First-principles data

crystal & space group & case & theory & remark & V/N [Å3/atom] & observed \\
\hline
In4HgSeTeS & P2/m & 3 + 3 superlattice & PET-MAD-S 1.6 (machine-learned potential) & - & 26.2 & - \\
cesium bismuth sulfide (CsBiS$_{2}$) & R3m, no. 160 & - & r²SCAN & - & 30.8 & - \\
MgHfZrIn & Pmmm & 2 + 2 superlattice & PET-OMAD-S (machine-learned potential) & - & 20.9 & - \\
intermetallic Mg$_{5}$Y & Cmmm, no. 65 & - & r²SCAN & - & 24.3 & - \\
Fe3CuBi2Sb2Te4 & P1 & 2 + 2 superlattice & SevenNet-0 (machine-learned potential) & not the ground state; doubtful: it relaxed to a cell whose proportions differ from the given one's by over 8% & 31.4 & - \\
FeSi2 & P4/mmm & - & GGA-PBEsol & - & 12.2 & volume = 12.88 Å³/atom (diffraction) \\
Mn2CoIrPt4 & P4/mmm & 1 + 1 superlattice & PET-OMat-S (machine-learned potential) & - & 14.2 & - \\
intermetallic HfFeZn$_{2}$Ag$_{2}$ & P$\bar{4}$m2, no. 115 & 2 + 2 superlattice & HSE & - & 16.8 & - \\
CuAgP2N4 & I-4 & 1 + 1 superlattice & GGA-PBEsol & - & 10.2 & - \\
PbO & Pmn21 & - & rev-vdW-DF2 & - & 19.1 & PbO (P4/nmm): volume = 19.83 Å³/atom (295 K, diffraction) \\
Zr8Rh2CuAg & Pmmm & 1 + 1 superlattice & GGA-PBEsol & - & 19.1 & - \\
intermetallic CuRuAl$_{2}$ & P4/mmm, no. 123 & 3 + 3 superlattice & r²SCAN & - & 13.1 & - \\
Sr2RuNbO6 & Fm-3m & - & SevenNet-l3i5 (machine-learned potential) & - & 13.1 & - \\
Ag2AlFeCl6I2 & P1 & 2 + 2 superlattice & GGA-PBEsol & - & 30.6 & - \\
intermetallic Sr$_{4}$Hg$_{3}$Ga & Pmm2, no. 25 & - & HSE03 & - & 33.7 & - \\
BeCu2SiSe2S2 & Amm2 & 3 + 3 superlattice & GGA-PBEsol & - & 17.9 & - \\